Formula, Space group, System, observed, Theory, Remark, Result
trigonal Mg4As2O9, P-3c1, -2.4% biaxial strain in the (0001) plane, -, HSE06+D3(BJ), -, computed E_g 5.19 eV
rhombohedral Sc2In2GaN5, R3m, +2% uniaxial strain along [0001], -, DFT (r2SCAN), -, average electron effective mass 0.40 m_e
CuPt-ordered GaInAs2, -, -, -, PBEsol+D3, -, lowest zone-center optical phonon frequency (negative if imaginary) 44.32 cm⁻¹
CaPd2As2, I4/mmm, +2% biaxial strain in the (001) plane, "unstrained CaPd2As2 (ThCr2Si2-type, collapsed tetragonal, I4/mmm): a = 4.282, c = 10.088 Å (powder XRD)", DFT (PBEsol), -, lattice parameter a 4.366 angstrom; cell length c 9.920 angstrom; calculated density 7.073 g/cm^3; mean distance to the closest neighbouring atom 2.653 angstrom; minimum distance from Ca to its nearest neighbors 3.304 angstrom; largest Ca–ligand distance in the first coordination shell 3.325 angstrom
orthorhombic Ta2NbC3, Immm, -, -, DFT-LDA, doubtful: it includes the strain energy of another functional's geometry, formation enthalpy -0.62 eV atom⁻¹
tetragonal Ni3Zn2Al, P4/mmm, -1.2% uniaxial strain along [110], -, DFT (PBE), -, mean ε_trans 0.535 %
SnSiS2Se2, -, "2D sheet, +1.5% biaxial strain in its plane", -, r2SCAN+D3(BJ), doubtful, electron affinity 5.87 eV
tetragonal Pb4As2O, I4/mmm, -, -, DFT (PBEsol), -, cell volume per atom 25.3 Å^3/atom
Fe3CdSn, R3m, "+1.5% biaxial strain in the (0001) plane, other dimensions held", -, DFT (PBE), -, mean distance to the closest neighbouring atom 2.585 angstrom; minimum distance from Sn to its nearest neighbors 2.699 angstrom; largest Sn–ligand distance in the first coordination shell 3.108 angstrom
tetragonal Fe3Co2Ni, P4/mmm, -3% biaxial strain in the (001) plane, -, DFT (PBE), -, average DOS within approximately ±0.2 eV of the Fermi level 1.070 states/eV per atom; spin polarization ratio near the Fermi energy -71.39 %; maximum atom-resolved spin moment 2.770 Bohr magnetons; strain energy 5.635 meV per atom; mean in-plane stress σ_∥ (positive = tensile) -0.641 GPa
orthorhombic PtNi3Al4, Cmmm, +4.5% shear strain between [001] and [010], -, MACE-MPA-0 (machine-learned potential), -, strain energy 8.173 meV per atom; shear component of the stress tensor 4.580 GPa
hexagonal TaN, P-6m2, on the lattice of WN, "TaN (P-6m2): bulk modulus 369 GPa (powder, synchrotron XRD in a diamond anvil cell to 41 GPa)", PET-OMAD-S (machine-learned potential), -, incompressibility 397 GPa